crystal & symmetry & system & method & result & lab value \\
\hline
ScB$_3$O$_6$ & No. 72 & - & r2SCAN meta-GGA & density 3.23 g/cm³; energy above competing phases 67 meV/atom; cohesive energy 6.82 eV/atom & - \\
D88 Ti$_5$Si$_3$ & - & (11-22) surface plane & r2SCAN meta-GGA & work function 3.9 eV & Ti5Si3 (P63/mcm): work function = 3.71 eV \\
K2Te & Fm-3m & - & r2SCAN meta-GGA & volume 46 Å³ per atom & volume = 45.15 Å³/atom (diffraction) \\
Mg$_4$VO$_5$ & No. 87 & - & r2SCAN+U+rVV10 & largest atomic moment 2.19 μB; magnetisation 0.00 T; lead of parallel spins over the best other order -42 meV per magnetic atom & - \\
Ca$_2$Au$_{17}$ & No. 166 & - & the RPA on the volume (on r2SCAN's orbitals) & volume by the RPA 19.22 Å³ per atom & - \\
Ba3MoO6 & P21/c & - & r2SCAN meta-GGA & magnetic moment 0.0 μB per atom & - \\
NiVO4 & C2/c & - & r2SCAN meta-GGA & shear modulus 55.8 GPa; Young's modulus 141 GPa & - \\
Au$_6$Ga$_5$ & No. 8 & - & r2SCAN meta-GGA & formation energy -0.1 eV per atom & - \\
Mg$_2$RuO$_4$ & No. 91 & - & HSE06 hybrid DFT & largest atomic moment 1.18 μB; magnetisation 0.00 T & - \\
SrLaZnRuO$_6$ & No. 4 & - & r2SCAN meta-GGA & bulk modulus 156 GPa & - \\
Sr$_2$IrO$_5$ & No. 33 & - & r2SCAN+rVV10 & magnetic moment 0.0 μB per atom & - \\
SrCaSn & No. 62 & - & r2SCAN meta-GGA & magnetic moment 0.0 μB per atom & - \\
TiCuSi & No. 62 & - & PBEsol+DMFT at 600 K with a fixed double counting, paramagnetic & paramagnet's gap by DMFT 0.0 eV; mass enhancement by DMFT 1.18; electronic heat capacity coefficient γ by DMFT, per formula unit 5.1 mJ/(mol K²); largest instantaneous local moment along one axis by DMFT 1.65 μB; paramagnet's largest lasting local moment along one axis by DMFT 0.19 μB & - \\
RbLiZn$_3$O$_4$ & No. 8 & - & AFQMC on cohesion (with the RPA's size correction) & cohesive energy by AFQMC 3.67 eV per atom; share of the cohesive energy that comes from correlation 41 % & - \\
Lu$_2$Fe$_2$Cl & No. 194 & - & r2SCAN meta-GGA & bulk modulus 68 GPa & - \\
ordered AlAs$_{0.75}$P$_{0.25}$ & No. 215 & - & diffusion Monte Carlo on cohesion (with LDA's fixed nodes, against r2SCAN) & correction by diffusion Monte Carlo to the cohesive energy -0.02 eV per atom & - \\